Q: What does r2SCAN+D3 give for cubic caesium silver bismuth bromide?
A: The single-crystal elastic constant C33 is 46.1 GPa, the single-crystal elastic constant C44 is 8.3 GPa and the single-crystal elastic constant C66 is 8.3 GPa.
In the lab, it shows a C44 of 8.56 GPa (single crystal, inelastic X-ray scattering).

Task: estimate the revPBE+D3 result for terbium(III) phosphate [#141] (remark: the highest polar mode's).
Answer: TO phonon frequency at Γ 1024 cm-1